First-principles data

At the r2SCANh level, half-Heusler ZrCoSb (F-43m) shows a B0 of 152 GPa. Measurements on ZrCoSb (F-43m) find a bulk modulus of 135 GPa.
At the rev-vdW-DF2 level, cubic barium tin oxide (#221) shows a B0 of 144 GPa. In the lab, it shows a bulk modulus of 145.8 GPa (polycrystal, 95% dense, ultrasonic pulse-echo).
At the optB86b-vdW level, rocksalt quicklime shows a B0 of 114 GPa. Experimentally, it has a bulk modulus of 105.9 GPa (lime, adiabatic, ultrasonic).
According to LDA, alpha-BiB3O6 (C2) has a B0 of 48 GPa. In experiments on it, the bulk modulus is 38 GPa (high-pressure powder XRD).
At the B3LYP, Reuss's bound, as under hydrostatic pressure level, BaMgF4 (Cmc21) shows a B0 of 57 GPa. As measured, it has a bulk modulus of 60.65 GPa (orthorhombic, 293 K, adiabatic, Hill average of single-crystal constants, ultrasonic pulse).
At the HSEsol level, cubic STO (#221) shows a B0 of 206 GPa. In the lab, it shows a bulk modulus of 174.1 GPa (perovskite, cubic, 298 K, adiabatic, from single-crystal elastic constants, ultrasonic pulse).
According to BLYP, cesium silver bismuth chloride double perovskite (#225) has a B0 of 19 GPa.
According to optB88-vdW, CsCl-type ammonium chloride (#215) has a B0 of 28 GPa. When NH4Cl (solid, Pm-3m) is measured, the bulk modulus is 17.8 GPa (293 K, cubic, from single-crystal elastic constants).
At the RPBE level, monoclinic CePO4 (cerium(III) phosphate) (#14) shows a B0 of 86 GPa. As measured, CePO4 (P21/c) has a bulk modulus of 121 GPa (polycrystal).
According to r²SCAN, cubic Cr (chromium metal) (#229) has a B0 of 108 GPa. Experimentally, it has a bulk modulus of 160 GPa (298 K).
At the PET-OMAD, Reuss's bound at 300 K, on a structure that the potential relaxed and DFT didn't level, fluorite-type SrCl2 (Fm-3m) shows a B0 of 34 GPa. Experimentally, it has a bulk modulus of 34.3 GPa.
According to revTPSS, hP12-tungsten diboride has a B0 of 342 GPa. Experiment gives it a bulk modulus of 349 GPa (powder, ultrasonic).